Calculated properties

MACE-MPA-0 (machine-learned potential) predicts that HfGeSi2N4O2 [P1, triclinic] has a V/N of 13.8 Å³ per atom.

PET-OMat-S (machine-learned potential) gives the scandium hafnium silicide ScHfSi [P63/mmc, hexagonal] a V/N of 18.6 Å³ per atom.

PBEsol gives the indium aluminum nitride InAl2N3 [Cmc21, orthorhombic] a V/N of 11.9 Å³ per atom.

MACE-MPA-0 (machine-learned potential) gives cubic Mg2Ge a V/N of 21.7 Å³ per atom.

AM05 predicts that Cd3ZnTe4 [Amm2] has a V/N of 32.7 Å³ per atom.

PBEsol predicts that LaBiScAlO6 [I-4] has a V/N of 11.8 Å³ per atom.

PBEsol gives LiSc3 [Immm] a V/N of 21.8 Å³ per atom.

MACE-MPA-0 (machine-learned potential) predicts that Al5As2PSb2 [C2, monoclinic] has a V/N of 25.0 Å³ per atom.

PBE gives rock-salt AlAs a V/N of 18.7 Å³ per atom. Experimentally, AlAs (F-43m) has a volume of 22.67 Å³/atom (diffraction).

PET-OMAD-S (machine-learned potential) predicts that the strontium indium aluminum antimonide SrInAl2Sb [P3m1, trigonal] has a V/N of 27.4 Å³ per atom.

MACE-MPA-0 (machine-learned potential) gives mixed-valence perovskite CsAuCl3 a V/N of 33.1 Å³ per atom. Measurements on CsAuCl3 (I4/mmm) find a volume of 30.49 Å³/atom (diffraction).

MACE-MPA-0 (machine-learned potential) gives GeC7 [P-43m, cubic] a V/N of 7.1 Å³ per atom.

PBE predicts that Cd2InSbS4Br2 [Cm, monoclinic] has a V/N of 27.9 Å³ per atom.

GFN1-xTB (tight binding) predicts that the indium gallium nitride InGaN2 [Cm, monoclinic] has a V/N of 14.9 Å³ per atom.

PBE predicts that B31 MnP has a V/N of 12.0 Å³ per atom. As measured, it has a volume of 12.34 Å³/atom (diffraction).

PBE predicts that LuNbO4 [I41/amd] has a V/N of 14.4 Å³ per atom.

PBE gives the indium aluminum oxide InAlO3 [R32, rhombohedral] a V/N of 10.9 Å³ per atom.

r²SCAN predicts that rock-salt MgTe has a V/N of 26.3 Å³ per atom. In experiments on MgTe (P63mc), the volume is 32.42 Å³/atom (diffraction).

PBEsol gives Ta2VC3 [I4/mmm] a V/N of 10.4 Å³ per atom.

PET-OMAD-S (machine-learned potential) gives Au2TlGa3 [Fmm2] a V/N of 19.2 Å³ per atom.

PBEsol predicts that TiGeSi [P21/c, monoclinic] has a V/N of 14.7 Å³ per atom.

MACE-MPA-0 (machine-learned potential) predicts that the Mg-Al compound MgAl [R-3m, rhombohedral] has a V/N of 19.6 Å³ per atom.

EAM (force field) gives 2H-Ag a V/N of 17.1 Å³ per atom. When it is measured, the volume is 17.81 Å³/atom (diffraction).

PET-OMat-S (machine-learned potential) gives γ-MoC a V/N of 10.4 Å³ per atom.

MACE-MPA-0 (machine-learned potential) gives the magnesium cadmium zinc oxide MgCd2Zn3O6 [Pm, monoclinic] a V/N of 11.6 Å³ per atom.

MACE-MPA-0 (machine-learned potential) gives YInGa4Sc2N8 [I-4m2] a V/N of 13.8 Å³ per atom.

PBE gives Fe2CoNi [Cmcm] a V/N of 11.6 Å³ per atom.

PBEsol predicts that Au4ZnCd3 [R-3m] has a V/N of 17.7 Å³ per atom.

SevenNet-l3i5 (machine-learned potential) predicts that the Fe-Co compound Fe4Co [I4/mmm, tetragonal] has a V/N of 11.8 Å³ per atom.

SevenNet-l3i5 (machine-learned potential) predicts that NiCuSe2S2 [P2/m, monoclinic] has a V/N of 17.5 Å³ per atom.

PET-OMat-S (machine-learned potential) gives the Ir-Pd compound Ir4Pd [C2/m, monoclinic] a V/N of 14.6 Å³ per atom.

LAK gives the chromium cadmium mercury germanide Cr12CdHgGe2 [Fm-3, cubic] a V/N of 13.2 Å³ per atom.